Ca7Ce8H48Re8Sr [F-43m, No. 216] / DFT (r2SCAN) / density 6.26 g/cc / energy above the lowest-energy combination of other phases -19 meV per atom / atomization energy per atom 3.67 eV per atom
CuNbO3 [C2/m, No. 12] / DFT-PBEsol / density 4.91 g/cc / energy above the lowest-energy combination of other phases 35 meV per atom
Ni7Pt3 [Pmm2, No. 25], Cu(i) / DFT (r2SCAN) (remark: with one Ni atom pushed out of its site, with the framework broken) / Cu–host binding energy for a single guest atom -3.04 eV
ordered TlSe0.5S0.5 [Fmmm, No. 69] / r²SCAN+rVV10 / formation energy per atom -0.35 eV per atom
AlMnY [Imma, No. 74] / DFT (r2SCAN) / bulk elastic modulus 70 GPa
AsCuIn2Te2 [I-4m2, No. 119] / DFT (r2SCAN) / density 5.81 g/cc / energy above the lowest-energy combination of other phases 2 meV per atom / atomization energy per atom 3.05 eV per atom
Al5Mn2V [I4/mmm, No. 139] / DFT (r2SCAN) / atomic volume 14.0 Å³/atom
AsInTeZn [R3m, No. 160] / HSE06+D3 / atomic volume 27.5 Å³/atom
312 MAX phase C2SnTi3 / r²SCAN+rVV10 / density 6.02 g/cc / atomization energy per atom 6.53 eV per atom / total DOS at the Fermi energy 0.329 per eV per atom; vs measured: density 5.95 g/cm³ (theoretical density from lattice parameters)
Ba2O4Sc [I4/mmm, No. 139] / DFT (r2SCAN) / formation energy per atom -3.00 eV per atom
S2Sc5 [C2/c, No. 15], (100) slab / DFT (r2SCAN) (remark: on (100), next to Sc) / H2 dissociation barrier relative to the adsorbed molecule at the r2SCAN level 0.00 eV / DFT-r2SCAN energy of side-by-side H2 dissociation products -2.45 eV / H2 dissociation TS energy (r2SCAN) -0.15 eV
As2Se5Sn2 [P-3m1, No. 164], (0001) slab / r²SCAN+rVV10 / E_surf 0.17 J/m^2
C2Mo3 [R-3c, No. 167], F(i) / DFT (r2SCAN) / F–host binding energy for a single guest atom 0.97 eV / change in cell volume induced by one extra fluorine atom 6.0 Å3 / net cell magnetic moment change ΔM for one added F atom 0.00 μB
Cu4S3Tl [P4/mmm, No. 123] / DFT-PBEsol / magnetic moment per atom 0.00 μB per atom
2Ha-Se2Ta / r²SCAN+D4 / shear modulus of elasticity 25 GPa / Young's modulus 64 GPa
Ge3Zr5 [P6_3/mcm, No. 193] / DFT (r2SCAN) / magnetic moment per atom 0.00 μB per atom
rock-salt PoSr / r²SCAN+rVV10 / density 6.23 g/cc / energy above the lowest-energy combination of other phases -369 meV per atom / atomization energy per atom 3.95 eV per atom; vs measured: density 6.3 g/cm³ (halite type)
ordered Ba0.75Sr0.25O [Pm-3m, No. 221] / hybrid DFT (HSE06) / calculated direct band gap 3.45 eV / calculated fundamental gap including spin–orbit effects 3.34 eV / density 5.78 g/cc / energy above the lowest-energy combination of other phases 34 meV per atom
Cu2K2S4Th [C2/m, No. 12] / hybrid DFT (HSE06) / magnetic moment per atom 0.00 μB per atom
InSi2Y6 [Immm, No. 71], (100) slab / DFT (r2SCAN) / E_vac − E_F 3.15 eV
AgHf4Pd [P4/mmm, No. 123], (001) slab / BEEF-vdW, on RPBE's structures / O adsorption energy (BEEF-vdW) -2.84 eV / E_ads of OOH (BEEF-vdW) 3.86 eV / BEEF-vdW adsorption energy difference E_ads(O) − E_ads(OOH) -6.70 eV
Au3Bi4La3 [I-43d, No. 220] / G0W0 with spin-orbit coupling / calculated E_gap 0.46 eV
Fe3B7O13I [R3c] / a learned potential, on slabs that it relaxed and DFT didn't / Wulff-averaged surface energy from slabs optimized by a machine learning interatomic potential without DFT relaxation 1.20 J/m^2 / percentage area of the dominant form in the equilibrium habit, from slabs optimised with a machine-learned interatomic potential and not DFT 19 % / flatness of the equilibrium crystal shape from slabs relaxed with a machine-learning potential rather than DFT 1 / equilibrium morphology elongation (slabs optimised with an ML potential, not with DFT) 1 / Wulff shape sphericity (MLIP-relaxed slabs, no DFT relaxation) 0.968
CuTe2Y [P3m1, No. 156] / r²SCAN+rVV10 / density 6.10 g/cc / atomization energy per atom 4.42 eV per atom
AlGeRe [I4mm, No. 107] / r²SCANh / formation energy per atom -0.33 eV per atom
GeNi2PPr [P4/nmm, No. 129] / RPBE / RPBE adsorption energy of H -0.57 eV / RPBE E_ad(CH3) 0.57 eV / relative adsorption energy E_ad(H) − E_ad(CH3) at the RPBE level -1.14 eV
CsCl-type MgPd, (110) slab, slab: large / the study of adsorption in BEEF-vdW (on RPBE's structures) / σ_BEEF-vdW(ΔE_ads(C)) 0.39 eV / σ_BEEF-vdW(ΔE_ads(O)) 0.35 eV / BEEF-vdW ensemble uncertainty in the adsorption energy difference between C and O 0.60 eV
Ga2Se2Te [I4_1md, No. 109] / DD-r²SCANH with spin-orbit coupling / calculated E_gap 2.70 eV
Zr4CoPd [P4/mcc] / DFT (r2SCAN) / formation energy per atom -0.33 eV per atom
DyP2Pd2 [I4/mmm, No. 139] / DFT (r2SCAN) (remark: 4f moments left out) / magnetic moment per atom 0.00 μB per atom; vs measured: saturation moment per atom 1.6 μB (single crystal, in a saturating field, 2 K, magnetization along c)
GeSbTi [P4/nmm, No. 129], (001) slab / DFT (r2SCAN) / r²SCAN adsorption energy of H -0.09 eV / adsorption energy of OH calculated with the r²SCAN functional 0.087 eV / E_ads(H) − E_ads(OH) (r²SCAN) -0.18 eV
Ag2CdSiTe4 [I-4] / HSE06 with spin-orbit coupling / calculated E_gap 1.22 eV